- VMo3C2 in Pc, -2% biaxial strain in the (001) plane: PET-OMAD-S (machine-learned potential) volume 12 Å³ per atom
- B2 MnNi in Pm-3m: r2SCAN (remark: not the ground state) volume 12 Å³ per atom [measured: volume 13.23 Å³/atom (diffraction)]
- rock-salt stannous selenide in Fm-3m: PBE volume 28 Å³ per atom [measured: volume 27.27 Å³/atom (diffraction)]
- Pb2SnTiO6 in P4mm, at 6 GPa: LAK volume 13 Å³ per atom
- Nb2S5 in I4/mmm, at 2 GPa: PBEsol volume 32 Å³ per atom
- Ta2TiC2 in R-3m: PBEsol volume 12 Å³ per atom
- Hf3N2O3 in Cmcm, -1.5% uniaxial strain along [100]: PBEsol volume 14 Å³ per atom
- beta-V2N in P-31m: LDA volume 10 Å³ per atom
- Sc2InN3 in P-3m1: PET-MAD-S 1.6 (machine-learned potential) volume 12 Å³ per atom
- LiSbS2 in C2/c, uniaxially strained by +0.8% along [010]: PBEsol volume 20 Å³ per atom
- cubic Laves phase ZrCo2, AFM, alternating (001) planes: PBE volume 14 Å³ per atom [measured: ZrCo2 (Fd-3m): volume 13.89 Å³/atom (diffraction)]
- NaLiBi2Hf4O12 in Pm: r2SCAN volume 13 Å³ per atom